Computed values

DFT-r2SCAN run on NbAsF (#65) (remark: doubtful: it includes the strain energy of another functional's geometry) finished: ΔEf = -1.2 eV atom⁻¹
rev-vdW-DF2 run on Hf2TaTiSi4 (#6) (remark: doubtful: it includes the strain energy of another functional's geometry) finished: ΔEf = -0.7 eV atom⁻¹
PET-OMAD-S (machine-learned potential) run on SnGe6SeTe6 (#8) finished: ΔEf = -0.1 eV atom⁻¹
DFT-PBEsol run on In6Te7 (#11) finished: ΔEf = -0.2 eV atom⁻¹
DFT-PBEsol run on Cr3Nb2WN6 (Cmmm) finished: ΔEf = -0.7 eV atom⁻¹
DFT-PBE run on ordered Hf0.25Zr0.75O2 (#12) (remark: doubtful: it includes the strain energy of another functional's geometry) finished: ΔEf = -3.4 eV atom⁻¹
DFT (LDA) run on CaSnO3 (#99) finished: ΔEf = -2.4 eV atom⁻¹
PET-OMat-S (machine-learned potential) run on CoNi3Si8 (#65) finished: ΔEf = -0.4 eV atom⁻¹
DFT-r2SCAN run on Mg2Sb2O7 (#12) finished: ΔEf = -2.0 eV atom⁻¹
DFT-r2SCAN run on AuIn2Sb2 (C2/c) (remark: doubtful: it includes the strain energy of another functional's geometry) finished: ΔEf = -0.1 eV atom⁻¹
DFT-PBE run on PbCdSe2 (#166) finished: ΔEf = -0.5 eV atom⁻¹
DFT-PBEsol run on MnFe2Ni (#12) (remark: doubtful) finished: ΔEf = 0.1 eV atom⁻¹
DFT (LDA) run on CaSnS2 (Cmmm) (remark: doubtful: it includes the strain energy of another functional's geometry) finished: ΔEf = -1.4 eV atom⁻¹
PW91 run on Ga4P2AsSb (#160) (remark: doubtful: it includes the strain energy of another functional's geometry) finished: ΔEf = -0.3 eV atom⁻¹
DFT-PBEsol run on Hf2ZrCN2 (C2), C2 order (remark: doubtful: it includes the strain energy of another functional's geometry) finished: ΔEf = -1.8 eV atom⁻¹
DFT-r2SCAN run on Si7Ge3Sn4 (#44) finished: ΔEf = 0.1 eV atom⁻¹
DFT (LDA) run on RuNbO4 (#65) (remark: doubtful: it includes the strain energy of another functional's geometry) finished: ΔEf = -2.2 eV atom⁻¹
PET-MAD-S 1.6 (machine-learned potential) run on Na2SnBr3I3 (#42) finished: ΔEf = -1.1 eV atom⁻¹
WC run on CoAg2Cu (Pmm2) (remark: doubtful: it includes the strain energy of another functional's geometry) finished: ΔEf = 0.3 eV atom⁻¹
DFT (LDA) run on GaAlO3 (#140) finished: ΔEf = -2.3 eV atom⁻¹
DFT (LDA) run on cubic CsHgCl3 finished: ΔEf = -1.4 eV atom⁻¹
DFT-PBEsol run on Sr2MnAlO6 (#123) finished: ΔEf = -2.6 eV atom⁻¹
PET-OMat-S+D3(BJ) (machine-learned potential) run on InGaAlAs3 (Cm) finished: ΔEf = -0.3 eV atom⁻¹
DFT (LDA) run on FeNi2 (#227) finished: ΔEf = 0.2 eV atom⁻¹
PW91 run on NiPt (#166) (remark: doubtful: it includes the strain energy of another functional's geometry) finished: ΔEf = 0.0 eV atom⁻¹; vs experiment: NiPt (P4/mmm): formation enthalpy = -19 kJ/mol (298 K, calorimetry)
PET-OMat-S (machine-learned potential) run on Co3Cd4 (C2/m) finished: ΔEf = 0.3 eV atom⁻¹
optB88-vdW run on PbCd5S3Se3 (#8) (remark: doubtful: it includes the strain energy of another functional's geometry) finished: ΔEf = -0.6 eV atom⁻¹
r²SCAN+rVV10 run on TaZrC (#156) (remark: doubtful: it includes the strain energy of another functional's geometry) finished: ΔEf = -0.7 eV atom⁻¹
MACE-MPA-0 (machine-learned potential) run on Nb2Cd3As4 (#215) finished: ΔEf = 0.0 eV atom⁻¹
PET-OMat-S (machine-learned potential) run on HfTiNb2Si4 (#6) finished: ΔEf = -0.7 eV atom⁻¹
BLYP run on Zr2TiN3 (C2/m), C2/m order with 50% unlike pairs (remark: doubtful: it includes the strain energy of another functional's geometry) finished: ΔEf = -1.6 eV atom⁻¹
PET-OMAD-S+D3(BJ) (machine-learned potential) run on In3Al4NAs6 (#160) finished: ΔEf = -0.1 eV atom⁻¹